Calculated properties

DFT-PBEsol predicts that Ta2Mo (Fmmm) (remark: without LO-TO splitting) has a highest zone-center phonon of 201 cm-1. PET-OMat-S (machine-learned potential) gives tetragonal PdAg3 (No. 139) (remark: without LO-TO splitting) a highest zone-center phonon of 173 cm-1. DFT-PBEsol gives orthorhombic Al9WTa2 (No. 69) (remark: without LO-TO splitting) a highest zone-center phonon of 393 cm-1. r2SCAN+D3(BJ)-ATM predicts that orthorhombic ordered Rb0.5Li0.5Br (No. 71) (at 1.5 GPa) (remark: without LO-TO splitting) has a highest zone-center phonon of 409 cm-1. DFT-PBEsol gives tetragonal AgZnCaSi2 (No. 119) (remark: without LO-TO splitting) a highest zone-center phonon of 459 cm-1. SevenNet-0 (machine-learned potential) gives rhombohedral WV3Ta2 (No. 166) (remark: without LO-TO splitting) a highest zone-center phonon of 182 cm-1. DFT-HSE06 gives MgIn2GeN4 (I-42m) (-1.5% biaxial strain in the (100) plane, other dimensions held) (remark: without LO-TO splitting) a highest zone-center phonon of 738 cm-1. DFT-r2SCAN gives Sn4Ge7Si (P3m1) (remark: without LO-TO splitting) a highest zone-center phonon of 362 cm-1. DFT-HSE06 gives rhombohedral CdPb4STe4 (No. 166) (+1.6% biaxial strain in the (0001) plane) (remark: without LO-TO splitting) a highest zone-center phonon of 185 cm-1. DFT-HSE06 predicts that tetragonal AlGa2PSb2 (No. 119) (on the lattice of Ga2AlAsSb2) (remark: without LO-TO splitting) has a highest zone-center phonon of 271 cm-1. BEEF-vdW gives tetragonal hafnium monosulfide (No. 109) (-2% biaxial strain in the (001) plane) (remark: without LO-TO splitting) a highest zone-center phonon of 359 cm-1. MACE-MPA-0 (machine-learned potential) gives tetragonal SnLaNaO4 (No. 129) (remark: without LO-TO splitting) a highest zone-center phonon of 691 cm-1. DFT-r2SCAN gives CaGeF6 (R-3) (on the lattice of SrGeF6) (remark: without LO-TO splitting) a highest zone-center phonon of 646 cm-1. Stillinger-Weber (force field) predicts that rhombohedral Zn3Hg2SeTe4 (No. 160) (remark: without LO-TO splitting) has a highest zone-center phonon of 275 cm-1. SevenNet-l3i5 (machine-learned potential) gives Sn3Si7 (I-4m2) (-3% uniaxial strain along [110]) (remark: without LO-TO splitting) a highest zone-center phonon of 437 cm-1. optPBE-vdW gives tetragonal CuTi2Ge (No. 123) (-1% biaxial strain in the (001) plane) (remark: without LO-TO splitting) a highest zone-center phonon of 309 cm-1. DFT-PBEsol gives monoclinic GaIn2As2Sb (No. 8) (remark: without LO-TO splitting) a highest zone-center phonon of 244 cm-1. DFT-PBEsol gives tetragonal V2ZrHfSi2 (No. 107) (remark: without LO-TO splitting) a highest zone-center phonon of 381 cm-1. DFT-r2SCAN predicts that Mn4Pd3Fe (P4/mmm) (remark: without LO-TO splitting) has a highest zone-center phonon of 255 cm-1. DFT-r2SCAN predicts that rhombohedral In3Al2P2Bi3 (No. 160) (on the lattice of In3Al2P2Sb3) (remark: without LO-TO splitting) has a highest zone-center phonon of 330 cm-1. DFT-PBEsol gives full-Heusler AlFe2Nb (No. 225) (+1% biaxial strain in the (110) plane) (remark: without LO-TO splitting) a highest zone-center phonon of 348 cm-1. DFT-r2SCAN predicts that orthorhombic AuRb2Cl (No. 63) (+1.2% uniaxial strain along [010]) (remark: without LO-TO splitting) has a highest zone-center phonon of 143 cm-1. PET-OMat-S (machine-learned potential) gives trigonal Be2LiNaSb2 (No. 164) (remark: without LO-TO splitting) a highest zone-center phonon of 454 cm-1. MACE-MPA-0 (machine-learned potential) gives PtCu3 (C2/m) (on the lattice of PtAu3) (remark: without LO-TO splitting) a highest zone-center phonon of 104 cm-1. DFT-PBEsol gives zinc(II) oxide (-0.75% biaxial strain in the (10-10) plane) (remark: without LO-TO splitting) a highest zone-center phonon of 533 cm-1. As measured, ZnO (P63mc) has a highest zone-centre phonon of 552 cm⁻¹ (the silent B1 mode, at 10 K, by inelastic neutron scattering, on a single crystal). AM05 gives cubic MoMgSrBaO6 (No. 216) (remark: without LO-TO splitting) a highest zone-center phonon of 799 cm-1. DFT-PBEsol predicts that monoclinic Hf2GeSiO8 (No. 12) (remark: without LO-TO splitting) has a highest zone-center phonon of 821 cm-1. GFN1-xTB (tight binding) predicts that monoclinic ordered InP0.6As0.4 (No. 5) (remark: without LO-TO splitting) has a highest zone-center phonon of 342 cm-1. DFT-r2SCAN predicts that rhombohedral Zn2HgPbS4 (No. 160) (on the lattice of CdHgZn2S4) (remark: without LO-TO splitting) has a highest zone-center phonon of 368 cm-1. DFT-r2SCAN predicts that trigonal Al5GaPAs5 (No. 156) (+1.2% biaxial strain in the (0001) plane) (remark: without LO-TO splitting) has a highest zone-center phonon of 438 cm-1. MACE-MPA-0 (machine-learned potential) gives tetragonal CdAg2GeS4 (No. 82) (+2.25% biaxial strain in the (001) plane, other dimensions held) (remark: without LO-TO splitting) a highest zone-center phonon of 317 cm-1. DFT-r2SCAN gives Cu3AsS4 (Pmn21) (+1% biaxial strain in the (100) plane, other dimensions held) (remark: without LO-TO splitting) a highest zone-center phonon of 337 cm-1.